First-principles data

With LAK, we obtain for PbZn₄Se₂Te₃ (space group #12) (at 1.5 GPa) a theoretical band gap of 0.00 eV.
Calculations on PtPd₂Au (space group #123) (+3% biaxial strain in the (001) plane) with HSE12s+SOC yield a theoretical band gap of 0.00 eV.
Calculations on AsSBr (space group #2) with MN15 (remark: doubtful: the cells may differ in a second way, such as a distortion that only some of them made, so their differences needn't come from the stated change) yield a theoretical band gap of 3.30 eV. As measured, AsSBr (phase not stated) has an optical gap of 2.67 eV (absorption edge).
Calculations on Lu3NbO7 (space group Pnma) with SOGGA11 yield a theoretical band gap of 3.03 eV. As measured, Lu3NbO7 (alloy, Fm-3m) has a band gap of 3.8 eV (absorption edge in optical transmission).
Calculations on La₂S₂Te (space group #164) with HSE06 yield a theoretical band gap of 2.60 eV.
With r²SCAN+rVV10, we obtain for antiperovskite Ca3SnO (space group Pm-3m) (remark: doubtful: the gap is so narrow that the bands may be crossed or inverted) a theoretical band gap of 0.12 eV.
Calculations on MgGa₂Te₄ (space group #97) with HSE12s yield a theoretical band gap of 0.15 eV.
With HSE06, we obtain for Pb₄CdS₄Se (space group #160) (on the lattice of Pb4GeS4Se) a theoretical band gap of 0.98 eV.
Calculations on Sn₃Si₃C₄Ge₂ (space group #156) (at 1 GPa) with r2SCAN yield a theoretical band gap of 0.00 eV.
Calculations on NaCu₃Te₂ (space group #166) with HSE06 (remark: doubtful: this method may have relaxed the cell to another structure than the given one) yield a theoretical band gap of 1.05 eV.
With SCAN, we obtain for GeSbTe₃ (space group #160) (+4.5% biaxial strain in the (0001) plane) a theoretical band gap of 0.00 eV.
With rev-vdW-DF2, we obtain for Zr₂HfS₂Se₄ (space group #156) (+0.75% biaxial strain in the (0001) plane) (remark: doubtful: two programs disagree under rev-vdW-DF2) a theoretical band gap of 0.29 eV.
Calculations on Cu₄ZnCdSi₂S₄Se₄ (space group #1) (-0.5% uniaxial strain along [010]) with PBEsol yield a theoretical band gap of 0.72 eV.
Calculations on ordered PbSe₀.₅Te₀.₅ (space group #74) with HSEsol yield a theoretical band gap of 0.48 eV. In the lab, PbSe0.5Te0.5 (alloy, Fm-3m) shows a band gap of 0.3 eV (300 K, optical gap).
Calculations on BiAlB₂O₆ (space group #5) with PBEsol yield a theoretical band gap of 4.10 eV.
With HSE12, we obtain for Ru12AlSi3 (space group P4/mmm) a theoretical band gap of 0.00 eV.